## Sn₂ZnCd₃SSe₅ (P3m1)
HSE results
computed smallest direct gap: 1.512 eV

## ordered Sc₀.₇₅Al₀.₂₅N (P-6m2)
PET-OMAD-S (machine-learned potential) results
formation energy: -1.74 eV per atom

## Cd₃Al (P4/mmm)
r²SCAN results
density of states within about 0.2 eV of the Fermi level: 0.381 states/eV per atom

## BaPbTi2O6 (Pmm2)
MACE-MPA-0 (machine-learned potential) results
remark: doubtful: it relaxed to a cell whose proportions differ from the given one's by over 8%
volume: 13.9 Å³ per atom

## TaRe2S5Se, sheet, -1.2% uniaxial strain in its plane, at right angles to a shortest lattice vector
r²SCAN results
remark: doubtful: the average over energy may be far from the value at the Fermi level itself, and can even change the other way
density of states within about 0.2 eV of the Fermi level: 0.374 states/eV per atom

## zirconium(IV) silicate (ZrSiO₄) (F-43m)
GGA-PBEsol results
density: 2.173 g/cm³
mean distance to the nearest neighbour: 1.680 Å
lattice constant a: 8.244 Å
mean distance from the Zr site to its 4 nearest neighbours: 1.942 Å
experiment: ZrSiO4 (zircon, I41/amd): density = 4.6 g/cm³ (298 K)

## Li₂NbOsO₆ (R3), -1.6% isotropic strain within the (0001) plane
SevenNet-0 (machine-learned potential) results
energy relative to the unstrained cell: 2.869 meV/atom
mean in-plane stress, positive in tension: -2.705 GPa

## GeBiSbTe₄ (I-4m2)
GGA-PBE results
formation energy: -0.03 eV per atom

## KScHf₂Se₆ (Amm2)
GGA-PBEsol results
formation energy: -1.16 eV per atom

## B1 indium mononitride
GGA-PBEsol results
volume: 12.5 Å³ per atom
experiment: InN (P63mc): volume = 15.39 Å³/atom (diffraction)

## Bi₂MoO₆ (Cmce)
MACE-MPA-0 (machine-learned potential) results
volume: 14.1 Å³ per atom
experiment: Bi2MoO6 (Pca21): volume = 13.62 Å³/atom (diffraction)

## magnesium metagermanate (MgGeO₃) (R32), -0.8% isotropic strain within the (11-20) plane
rigid-ion Morse (force field) results
energy relative to the unstrained cell: 1.529 meV/atom
mean in-plane stress, positive in tension: -3.159 GPa

## ordered Sn₀.₂₅Ge₀.₇₅ (P3m1), -0.5% [0001] uniaxial strain
MACE-MPA-0 (machine-learned potential) results
energy relative to the unstrained cell: 0.209 meV/atom
uniaxial stress, positive in tension: -0.514 GPa

## SnGe7S8 (Cm)
PBE0@PBE results
computed band gap: 2.49 eV

## NaCuTiN₂ (P-4m2)
PET-MAD-S 1.6 (machine-learned potential) results
remark: without LO-TO splitting
highest zone-center phonon frequency: 528 cm⁻¹

## NaFeSn₂O₆ (C2/c), AFM, alternating (001) planes
LDA results
largest spin moment on one atom: 3.811 μB